## Ni1 Ta1 in Cmcm
r2SCAN results
remark: without LO-TO splitting
top zone-centre optical mode: 289 cm-1

## Bi1 F1 O2 Pb1 in P2_1/m
PBEsol results
Debye temperature (elastic): 180.8 K

## AuCu2Sn in I-4m2
PBEsol results
elastic constant C33: 170.0 GPa
elastic constant C44: 24.28 GPa
direction-averaged Drude plasma frequency: 6.759 eV
in-plane Drude plasma frequency: 7.032 eV
Drude plasma energy ħω_p along the c axis: 6.175 eV
ρ × λ (directional average): 10.56 10⁻¹⁶ Ω m²

## CaInCl3 in Cmcm, on the lattice of CaInBr3
HSE12+SOC results
computed E_g^dir: 4.487 eV

## Cd1 Mg1 Te3 Zn1 in R3m
SevenNet-l3i5+D3(BJ) (machine-learned potential) results
volume: 32 Å³/atom

## Al1 In5 P4 Sb2 in P3m1
PBEsol results
volume: 27 Å³/atom

## ordered Mg0.5Zn0.5O in P4/nmm, at 8 GPa
HSE06 results
computed E_gap: 4.0 eV
measured: Mg0.5Zn0.5O (alloy, P63mc): band gap 4.5 eV (film)

## Mg1 S2 Se2 Zn3 in R3m, +1% uniaxial strain parallel to [0001]
r2SCAN results
avg. transverse strain ε_T: -0.248 %

## Al1 K3 P2 in Ibam
PBEsol results
electron effective mass m*: 0.21 m_0

## Cd3 Mg4 O7 in I4/mmm
AM05 results
hole effective mass (harmonic mean over directions): 0.714 m_0

## As2 In5 N2 P1 in R3m
HSE06 results
ΔE_f: 0.0 eV atom⁻¹

## K2 S3 Se1 Si1 Sr1 in P1
rev-vdW-DF2 results
computed E_gap: 2.8 eV